First-principles data

Mg4P6N12Te in I-43m was studied in r²SCAN, where its compression modulus equals 153 GPa. BiFeO3 (bismuth ferrite) in Cc was studied in r²SCAN+U, where its compression modulus equals 80 GPa. When BiFeO3 (R3c) is measured, the bulk modulus is 100 GPa (powder, synchrotron XRD in a diamond anvil cell at room temperature).